{"formula": "Hg3SnSeTe3", "sg": "No. 123", "xc": "HSEsol", "volume [Å³/atom]": 26.8}
{"formula": "monoclinic AlNbO4", "sg": "C2/m", "case": "-1% biaxial strain in the (001) plane", "xc": "LDA", "volume [Å³/atom]": 11.4}
{"formula": "Ti3PtB4", "sg": "No. 47", "xc": "r2SCAN", "volume [Å³/atom]": 10.3}
{"formula": "hexagonal Gd2O3", "case": "-1.2% (10-10) biaxial strain", "xc": "HSE06", "volume [Å³/atom]": 14.1, "lab value": "unstrained Gd2O3 (Ia-3): volume = 15.70 Å³/atom (diffraction)"}
{"formula": "PbHgSTe", "sg": "Cm", "xc": "r2SCAN", "volume [Å³/atom]": 29.7}
{"formula": "MgAgAs-type TiPtGe", "case": "+1% [111] uniaxial strain", "xc": "PET-MAD-S 1.6+D3(BJ) (machine-learned potential)", "volume [Å³/atom]": 17.4}
{"formula": "TiCu", "sg": "No. 65", "xc": "SOGGA", "volume [Å³/atom]": 13.7, "lab value": "TiCu (P4/mmm): volume = 14.08 Å³/atom (diffraction)"}
{"formula": "ordered Sn0.25Ge0.125Si0.625", "sg": "No. 156", "xc": "r2SCAN", "volume [Å³/atom]": 23.9}
{"formula": "Pd2In3", "sg": "No. 164", "case": "+1.2% [0001] uniaxial strain", "xc": "PBEsol", "volume [Å³/atom]": 19.7}
{"formula": "Ga2AlInAs3Sb", "sg": "No. 8", "case": "-1% (100) biaxial strain", "xc": "PBEsol", "volume [Å³/atom]": 25.0}
{"formula": "Na2ZrCl6", "sg": "I4/m", "xc": "PET-MAD-S 1.6 (machine-learned potential)", "volume [Å³/atom]": 27.2}
{"formula": "Mg2Si", "sg": "Fm-3m", "case": "+2% biaxial strain in the (111) plane", "xc": "PBEsol", "volume [Å³/atom]": 21.7, "lab value": "unstrained Mg2Si (Fm-3m): volume = 21.22 Å³/atom (diffraction)"}
{"formula": "AlGaPSb", "sg": "Cc", "xc": "r2SCAN", "volume [Å³/atom]": 24.4}
{"formula": "GaSi3C3N", "sg": "No. 6", "xc": "r2SCAN", "volume [Å³/atom]": 10.5}
{"formula": "LaMo2Si2C", "sg": "P4/mmm", "xc": "PET-OMAD-S (machine-learned potential)", "volume [Å³/atom]": 16.0}
{"formula": "Mg5ZnSe2Te4", "sg": "No. 156", "xc": "vdW-DF-C09", "volume [Å³/atom]": 30.2}
{"formula": "10H-SiC", "sg": "No. 156", "case": "+1% [0001] uniaxial strain", "xc": "GFN1-xTB (tight binding)", "volume [Å³/atom]": 11.4, "lab value": "unstrained SiC (P3m1): volume = 10.34 Å³/atom (diffraction)"}
{"formula": "WGe", "sg": "P213", "xc": "PBEsol", "volume [Å³/atom]": 15.2}
{"formula": "Li2CdSnBr6", "sg": "No. 146", "case": "+0.75% (10-10) biaxial strain", "xc": "PBEsol", "volume [Å³/atom]": 26.9}
{"formula": "AlB2-type ZrB2", "sg": "P6/mmm", "xc": "optB86b-vdW", "volume [Å³/atom]": 10.2, "lab value": "volume = 10.18 Å³/atom (diffraction)"}
{"formula": "Ti2NbCo6Ga3", "sg": "No. 71", "xc": "r2SCAN", "volume [Å³/atom]": 12.4}
{"formula": "Mg4RhCu", "sg": "No. 97", "xc": "HSE06", "volume [Å³/atom]": 18.2}
{"formula": "Mg3Zn4Se7", "sg": "No. 146", "xc": "PET-OMat-S (machine-learned potential)", "volume [Å³/atom]": 25.0}
{"formula": "rock-salt SrO", "xc": "HSE06", "volume [Å³/atom]": 17.1, "lab value": "volume = 17.18 Å³/atom (diffraction)"}
{"formula": "Ba2Sb", "sg": "No. 139", "xc": "PBEsol", "volume [Å³/atom]": 40.9}
{"formula": "LaAgTe", "sg": "No. 129", "case": "-0.75% [100] uniaxial strain", "xc": "r2SCAN", "volume [Å³/atom]": 29.7}
{"formula": "orthorhombic SnS", "sg": "No. 62", "case": "at 4 gigapascals", "xc": "r2SCAN+rVV10", "volume [Å³/atom]": 22.4, "lab value": "SnS (Pnma) at ambient pressure: volume = 24.19 Å³/atom (diffraction)"}
{"formula": "Sr2HfZrO6", "sg": "No. 87", "xc": "SevenNet-l3i5 (machine-learned potential)", "volume [Å³/atom]": 14.2}
{"formula": "In3YSb2Se6", "sg": "No. 8", "xc": "r2SCAN", "volume [Å³/atom]": 29.6}
{"formula": "HgTe", "sg": "No. 21", "xc": "r2SCAN", "volume [Å³/atom]": 31.8, "lab value": "HgTe (F-43m): volume = 33.85 Å³/atom (diffraction)"}
{"formula": "AlBiO3", "sg": "C2/m", "case": "+1% biaxial strain in the (001) plane", "xc": "r2SCAN+D4", "volume [Å³/atom]": 12.1}
{"formula": "In2S", "sg": "Cmcm", "case": "-3% biaxial strain in the (001) plane", "xc": "HSE06", "volume [Å³/atom]": 23.6}